{"formula": "trigonal magnesium germanium nitride (MgGeN2)", "sg": "P3m1", "xc": "PET-OMat-S (machine-learned potential)", "elastic stiffness constant C44 [GPa]": 57.31, "νH": 0.262, "longitudinal wave velocity of the polycrystalline aggregate [km s⁻¹]": 7.232, "polycrystalline transverse sound velocity [km s⁻¹]": 4.107, "elastic Debye temperature θD [K]": 588.3}
{"formula": "Ag5MnO4", "sg": "Pmn21", "xc": "PBE+U", "a [angstrom]": 9.566, "b [angstrom]": 5.689, "c lattice constant [angstrom]": 5.652}
{"formula": "Ga2CS", "sg": "R3m", "case": "+2% uniaxial strain along [0001], other dimensions held", "xc": "DFT-PBE", "remark": "doubtful", "εs": 13}
{"formula": "trigonal ordered HfS0.4Se1.6", "sg": "P-3m1", "case": "biaxially strained by +3% in the (0001) plane, cell otherwise fixed", "xc": "PBE+D3(BJ)", "remark": "doubtful", "elastic strain energy [meV atom⁻¹]": 18.58}
{"formula": "tetragonal MgSbBiS", "sg": "P4/nmm", "case": "pressure: 3 GPa", "xc": "PET-OMAD-S (machine-learned potential)", "volume per atom [Å^3/atom]": 23}
{"formula": "bridgmanite (magnesium metasilicate)", "sg": "Pnma", "xc": "MACE-MPA-0 (machine-learned potential)", "volume per atom [Å^3/atom]": 8, "experiment": "volume = 8.12 Å³/atom (diffraction)"}
{"formula": "SnBiSbSe4", "sg": "R3m", "case": "+1% uniaxial strain along [0001]", "xc": "DFT-r2SCAN", "a [angstrom]": 4.082, "c lattice constant [angstrom]": 39.95, "density [g cm⁻³]": 6.612, "mean nearest-neighbour distance [angstrom]": 2.833, "shortest Se–X distance (X in the first shell) [angstrom]": 2.792, "maximum distance from Se to its first-shell neighbors [angstrom]": 3.544}
{"formula": "orthorhombic In3N2Sb", "sg": "Imm2", "xc": "DFT-PBEsol", "remark": "doubtful", "near-Fermi-level density of states (DOS, window half-width ≈ 0.2 eV) [states/eV per atom]": 0.177}
{"formula": "rhombohedral CsKH6SnO6", "sg": "R3", "xc": "DFT-PBE", "volume per atom [Å^3/atom]": 12}
{"formula": "cubic dititanium carbide", "case": "+1.5% (001) biaxial strain", "xc": "DFT-r2SCAN", "near-Fermi-level density of states (DOS, window half-width ≈ 0.4 eV) [states/eV per atom]": 0.509, "elastic strain energy [meV atom⁻¹]": 3.237, "average in-plane stress (tensile positive) [GPa]": 2.662}
{"formula": "rhombohedral GeSb2S2Te2", "sg": "R3m", "case": "+1% (0001) biaxial strain", "xc": "DFT-HSE06", "theoretical band gap [eV]": 0.9}
{"formula": "monoclinic SrGa2As2", "sg": "P21/c", "case": "-3% (001) biaxial strain", "xc": "DFT-PBEsol", "a [angstrom]": 7.024, "b [angstrom]": 9.428, "c lattice constant [angstrom]": 7.587, "density [g cm⁻³]": 5.497, "mean nearest-neighbour distance [angstrom]": 2.600, "shortest Sr–X distance (X in the first shell) [angstrom]": 3.101, "experiment": "unstrained SrGa2As2 (monoclinic, P2/m): density = 5.175 g/cm³ (200 K, X-ray density)"}
{"formula": "bcc Fe", "sg": "Im-3m", "case": "+0.75% uniaxial strain along [110]", "xc": "DFT (LDA)", "remark": "doubtful", "elastic strain energy [meV atom⁻¹]": 0.458}
{"formula": "InGaN2", "sg": "P3m1", "case": "at 6 GPa", "xc": "HSE06@PBE", "theoretical Eg (direct) [eV]": 1.377, "experiment": "In0.5Ga0.5N (alloy, wurtzite, P63mc): band gap = 1.75 eV (film, 295 K, optical absorption)"}
{"formula": "Nb3VO8", "sg": "C2/m", "xc": "WC", "ΔHf [eV/atom]": -2.7}
{"formula": "tetragonal ordered Ge0.1Si0.9", "sg": "I-4m2", "xc": "DFT-PBEsol", "CBM effective mass [mₑ]": 0.26}